Q: What does PET-OMat-S (machine-learned potential) give for intermetallic WRe2 (space group #69) (remark: without LO-TO splitting)?
A: The highest zone-center phonon frequency is 186 cm-1.

Task: estimate the DFT (PBEsol) result for SnSi3Ge4 (space group #215) (+2% equibiaxial strain in (001), other strain components zero) (remark: without LO-TO splitting).
Answer: highest zone-center phonon frequency 362 cm-1

Task: estimate the DFT (PBEsol) result for CuPt-ordered Ga2PAs (space group R3m) (remark: without LO-TO splitting).
Answer: highest zone-center phonon frequency 350 cm-1

Q: What does PET-OMAD-S (machine-learned potential) give for the tantalum niobium sulfide TaNbS5 (space group #6) (remark: without LO-TO splitting)?
A: The highest zone-center phonon frequency is 415 cm-1.

Task: estimate the DFT (PBE) result for the magnesium thallium arsenide MgTl2As2 (space group #166) (cell parameters taken from MgAl2As2) (remark: without LO-TO splitting).
Answer: highest zone-center phonon frequency 272 cm-1

Q: What does r2SCAN meta-GGA give for the sodium oxide Na2O (space group #224) (remark: without LO-TO splitting)?
A: The highest zone-center phonon frequency is 441 cm-1.

Q: What does MACE-MPA-0 (machine-learned potential) give for the lead zirconium titanium oxide Pb2ZrTiO6 (space group #25) (remark: doubtful: it relaxed to a cell whose proportions differ from the given one's by over 8%; without LO-TO splitting)?
A: The highest zone-center phonon frequency is 739 cm-1.

Task: estimate the SevenNet-0 (machine-learned potential) result for InHF (space group #216) (remark: without LO-TO splitting).
Answer: highest zone-center phonon frequency 672 cm-1

Task: estimate the PBE+D3(BJ) result for the lithium gold selenide LiAuSe (space group #194) (remark: doubtful: it relaxed to a cell whose proportions differ from the given one's by over 8%; without LO-TO splitting).
Answer: highest zone-center phonon frequency 340 cm-1

Task: estimate the DFT (PBE) result for the mercury zinc sulfide HgZnS2 (space group #156) (uniaxial strain ∥ [0001]: +0.8%) (remark: without LO-TO splitting).
Answer: highest zone-center phonon frequency 303 cm-1

Q: What does MACE-MPA-0+D3(BJ) (machine-learned potential) give for Al2SeS (space group P-3m1) (remark: without LO-TO splitting)?
A: The highest zone-center phonon frequency is 423 cm-1.

Q: What does vdW-DF-cx give for the hafnium carbide HfC (space group #225) (cell parameters taken from TaC) (remark: without LO-TO splitting)?
A: The highest zone-center phonon frequency is 545 cm-1.

Task: estimate the DFT-LDA result for the indium scandium sulfide InScS3 (space group #194) (remark: without LO-TO splitting).
Answer: highest zone-center phonon frequency 426 cm-1

Experiment gives HgTe (zinc blende, F-43m) a highest zone-centre phonon of 116 cm⁻¹ (film, 1.5 K, resonant Raman scattering).
Q: What does DFT (PBEsol) give for HgTe (space group F-43m) (remark: without LO-TO splitting)?
A: The highest zone-center phonon frequency is 111 cm-1.

Task: estimate the DFT (PBEsol) result for CdZnO2 (space group P-4m2) (-1.2% biaxial strain in the (001) plane) (remark: without LO-TO splitting).
Answer: highest zone-center phonon frequency 505 cm-1

Q: What does SevenNet-0 (machine-learned potential) give for intermetallic AgNiAl3 (space group #156) (remark: without LO-TO splitting)?
A: The highest zone-center phonon frequency is 343 cm-1.

Q: What does PET-MAD-S 1.6 (machine-learned potential) give for PbSi3 (space group P3m1) (remark: without LO-TO splitting)?
A: The highest zone-center phonon frequency is 456 cm-1.

Task: estimate the DFT (PBEsol) result for the barium tin sulfide BaSnS2 (space group #14) (uniaxial strain ∥ [010]: +1%) (remark: without LO-TO splitting).
Answer: highest zone-center phonon frequency 275 cm-1

Q: What does DFT (PBEsol) give for the cesium platinum bromide Cs2PtBr6 (space group #225) (cell parameters taken from Cs2PtCl6) (remark: without LO-TO splitting)?
A: The highest zone-center phonon frequency is 237 cm-1.

Task: estimate the r2SCAN+rVV10 result for intermetallic AgMo3 (space group #221) (remark: without LO-TO splitting).
Answer: highest zone-center phonon frequency 242 cm-1

Task: estimate the MACE-MPA-0+D3(BJ) (machine-learned potential) result for the aluminum copper indium oxide AlCu2InO4 (space group #164) (-2.4% equibiaxial strain in (0001), other strain components zero) (remark: without LO-TO splitting).
Answer: highest zone-center phonon frequency 768 cm-1

Q: What does SevenNet-l3i5 (machine-learned potential) give for CuZn3O4 (space group Cm) (remark: without LO-TO splitting)?
A: The highest zone-center phonon frequency is 510 cm-1.

Task: estimate the PET-OMat-S (machine-learned potential) result for beta-Sn3N4 (remark: without LO-TO splitting).
Answer: highest zone-center phonon frequency 735 cm-1

Experimentally, InAs (P63mc) has a highest zone-centre phonon of 217.2 cm⁻¹ (nanostructure, 78 K, Raman scattering).
Q: What does PET-OMAD-S (machine-learned potential) give for wurtzite InAs ((0001)-plane biaxial strain: +1.5%) (remark: without LO-TO splitting)?
A: The highest zone-center phonon frequency is 202 cm-1.